First-principles data

When ilmenite LiNbO₃ ((11-20)-plane biaxial strain: +2%) is calculated with DFT-r2SCAN, the atomic volume is 11 Å³ per atom. Measurements on unstrained LiNbO3 (R-3) find a volume of 11.26 Å³/atom (diffraction).
When KCdP (space group No. 194) is calculated with DFT-PBEsol, the softest optical mode frequency at q = 0 (negative if unstable) is 47.81 1/cm.
We ran HSE06+D3 on H₅NCl₂ (space group No. 44) and found that its softest optical mode frequency at q = 0 (negative if unstable) is 92.41 1/cm.
We ran r2SCAN+D3(BJ)-ATM on 2H-YCuO2 (space group P63/mmc) and found that its calculated lowest direct bandgap is 3.019 eV.
We ran HISS on Rb₃LuCl₆ (space group No. 148) and found that its elastic stiffness constant C13 is 9.05 GPa, its elastic stiffness constant C33 is 18.40 GPa, its elastic stiffness constant C44 is 5.56 GPa, its ν_VRH is 0.329, its aggregate compressional wave velocity VP is 2.692 km/s and its transverse acoustic velocity vT in polycrystalline form is 1.358 km/s.
We ran SCAN on VTiWSi6 (space group P2) (remark: doubtful: it includes the strain energy of another functional's geometry) and found that its formation enthalpy is -0.4 eV per atom.
When Mg₂CuAl (space group No. 38) is calculated with DFT-PBEsol, the ν_VRH is 0.264, the aggregate compressional wave velocity VP is 5.696 km/s, the transverse acoustic velocity vT in polycrystalline form is 3.228 km/s and the θD from the mean sound velocity is 412.6 K.
When Ir₂SnGeTe₈ (space group No. 2) is calculated with DFT-HSE06, the atomic volume is 27 Å³ per atom.
We ran TM on NbAlC (space group No. 129) and found that its density of electronic states g(E) within roughly 0.2 eV on either side of the Fermi level is 0.456 states/eV per atom.
We ran DFT-r2SCAN on ZnAlSbTe (space group No. 160) (under uniaxial strain of -1% in the [1-100] direction) and found that its softest optical mode frequency at q = 0 (negative if unstable) is 47.93 1/cm, its average ε∞ is 9.047 and its n_avg (long-wavelength limit, mean over directions) is 3.008.
We ran DFT-PBEsol on Ti2Co2Ag (space group Immm) and found that its formation enthalpy is -0.1 eV per atom.
We ran M05-2X on Mg₅CdTe₆ (space group No. 157) and found that its calculated lowest direct bandgap is 5.173 eV.
When PdIn₄Sb (space group No. 12) is calculated with TM, the density of electronic states g(E) within roughly 0.2 eV on either side of the Fermi level is 0.430 states/eV per atom.
When Zr₃GeO₈ (space group No. 121) (under +2.25% shear between [001] and [110]) is calculated with DFT-r2SCAN, the calculated lowest direct bandgap is 4.774 eV.
We ran optB86b-vdW on ScNi₄In (space group No. 65) and found that its density of electronic states g(E) within roughly 0.4 eV on either side of the Fermi level is 0.846 states/eV per atom.
When MgZn₂O₃ (space group No. 139) ((001)-plane biaxial strain: +0.8%) is calculated with DFT-r2SCAN, the strain energy per atom is 0.983 meV atom⁻¹ and the average in-plane normal stress (+ tensile, − compressive) is 2.083 GPa.
We ran rSCAN on zinc-blende MgS and found that its atomic volume is 22 Å³ per atom. In the lab, MgS (Fm-3m) shows a volume of 17.61 Å³/atom (diffraction).
We ran DFT-HSE06 on wurtzite-kesterite Ag₂ZnSnS₄ and found that its softest optical mode frequency at q = 0 (negative if unstable) is 36.77 1/cm.
We ran DFT-r2SCAN on HfZr₂ScGa₄Sb₄ (space group No. 44) and found that its formation enthalpy is -0.5 eV per atom.
We ran DFT-r2SCAN on K₄IBrCl₂F₄ (space group No. 38) ((001)-plane biaxial strain: -4.5%) and found that its static k value is 6.
We ran MS1 on LaInAl2N4 (space group I-4) and found that its atomic volume is 14 Å³ per atom.
We ran DFT-PBEsol on ordered BaSe₀.₅Te₀.₅ (space group No. 166) and found that its atomic volume is 38 Å³ per atom.
We ran DFT-PBEsol on BeAg₂TiSe₄ (space group No. 121) and found that its formation enthalpy is -0.5 eV per atom.
When In₃Al₄P₇ (space group No. 160) (using the In₃Al₄As₇ cell parameters) is calculated with HISS+SOC, the calculated band gap Eg is 2.3 eV.
When La₂YGa (space group No. 123) is calculated with DFT (LDA) (remark: doubtful), the density of electronic states g(E) within roughly 0.2 eV on either side of the Fermi level is 1.138 states/eV per atom.
When Sc₂BiSe (space group No. 166) is calculated with rev-vdW-DF2 (remark: without LO-TO splitting), the highest Γ-point phonon frequency is 228 1/cm.
We ran DFT-r2SCAN on Sb2SeSTe (space group Cc) and found that its average electron effective mass is 0.36 m₀.
We ran DFT-PBEsol on Sn₃NbGa₂N₂ (space group No. 156) and found that its softest optical mode frequency at q = 0 (negative if unstable) is -46.28 1/cm.
When Au₃In₄ (space group No. 166) is calculated with rSCAN (remark: doubtful: it includes the strain energy of another functional's geometry), the formation enthalpy is -0.2 eV per atom.
When ordered WS₁.₂Se₀.₈ (space group No. 8) is calculated with DSH, the calculated band gap Eg is 1.6 eV.
When Nb₃Ru (space group No. 123) is calculated with r2SCAN+SOC, the density of electronic states g(E) within roughly 0.4 eV on either side of the Fermi level is 0.653 states/eV per atom.
When wurtzite GaP ((11-20)-plane biaxial strain: -1.5%) is calculated with DFT-r2SCAN, the length of lattice vector a is 3.805 angstrom, the c lattice constant is 6.240 angstrom, the mass per unit volume is 4.224 g cm⁻³, the mean nearest-neighbour distance is 2.334 angstrom, the shortest bond length from P to its first coordination sphere is 2.334 angstrom and the largest P–ligand distance in the first coordination shell is 2.348 angstrom. In the lab, GaP (P63mc) shows a = 3.839, c = 6.34 Å (nanostructure, powder X-ray diffraction). In the lab, unstrained GaP (zincblende, F-43m) shows a density of 4.13 g/cm³ (300 K).